First-principles data

Q: What does DFT-LDA give for hexagonal ReNbS<sub>2</sub>Se<sub>2</sub> (space group No. 187) (uniaxial [1-100] strain of +2%)?
A: The mean density of states in a window of roughly ±0.2 eV centred on E<sub>F</sub> is 0.710 states/eV per atom.

Task: estimate the SevenNet-l3i5 (machine-learned potential) result for VTaO4 (space group P-4m2) (at 2.5 GPa).
Answer: atomic volume 10.1 Å^3/atom

Task: estimate the optB88-vdW result for rhombohedral HgSnAsBi (space group No. 160) (at a pressure of 4 GPa).
Answer: mean density of states in a window of roughly ±0.2 eV centred on E<sub>F</sub> 0.360 states/eV per atom

Task: estimate the MACE-MPA-0 (machine-learned potential) result for Hf2ZrNbO8 (space group Pmm2) (-2.4% biaxial strain in the (010) plane).
Answer: atomic volume 11.0 Å^3/atom

Q: What does MACE-MPA-0 (machine-learned potential) give for Mn2SeSO8 (space group Amm2, no. 38)?
A: The K<sub>0</sub> is 60 GPa.

Task: estimate the r2SCAN+SOC result for hexagonal Al<sub>4</sub>TiLa (space group No. 191) (uniaxial [11-20] strain of +4.5%).
Answer: atomic volume 20.6 Å^3/atom

Q: What does SevenNet-l3i5 (machine-learned potential) give for Y2AlGaN4 (space group Pm)?
A: The formation energy is -1.11 eV per atom.

Q: What does PET-OMAD-S (machine-learned potential) give for niningerite (MgS) ((001) in-plane biaxial strain of -2%)?
A: The elastic strain energy is 7.703 meV atom⁻¹ and the mean biaxial stress (tension positive) is -3.749 GPa.

Task: estimate the DFT (PBE) result for hexagonal VNbTaN<sub>3</sub> (space group No. 187) (P-6m2-type order, 0% pairs of dissimilar atoms).
Answer: atomic volume 10.2 Å^3/atom

Q: What does DFT (PBEsol) give for monoclinic Ge<sub>3</sub>Si (space group No. 10) (remark: doubtful: it includes the strain energy of another functional's geometry)?
A: The formation energy is 0.03 eV per atom.

Task: estimate the PET-OMat-S (machine-learned potential) result for wurtzite AlSb (uniaxial [0001] strain of -0.75%).
Answer: atomic volume 30.1 Å^3/atom
Experiment gives unstrained AlSb (F-43m) a volume of 28.86 Å³/atom (diffraction).

Task: estimate the DFT (PBEsol) result for monoclinic Rb<sub>4</sub>NCl (space group No. 12) ((001) in-plane biaxial strain of -1.2%).
Answer: cell length a 14.80 Å, lattice parameter b 4.465 Å, c-axis length 8.257 Å, theoretical density 2.416 g cm⁻³, average nearest-neighbour interatomic distance 2.883 Å and minimum first-shell distance around N 2.767 Å

Task: estimate the DFT (PBE) result for tetragonal Mo (space group No. 139) (remark: doubtful).
Answer: highest zone-center phonon frequency of the computed cell 271.9 cm⁻¹

Q: What does vdW-DF-C09 give for hexagonal SnCuLu (space group No. 186) ((10-10) in-plane biaxial strain of -1.6%)?
A: The mean density of states in a window of roughly ±0.2 eV centred on E<sub>F</sub> is 0.163 states/eV per atom, the elastic strain energy is 5.970 meV atom⁻¹ and the mean biaxial stress (tension positive) is -2.959 GPa.

Q: What does DFT (PBEsol) give for ZnSiO3 (space group Imm2) (-1.2% uniaxial strain along [100])?
A: The calculated E<sub>gap</sub> is 2.45 eV.

Task: estimate the vdW-DF result for trigonal Al<sub>2</sub>NAs (space group No. 156).
Answer: mean density of states in a window of roughly ±0.2 eV centred on E<sub>F</sub> 0.106 states/eV per atom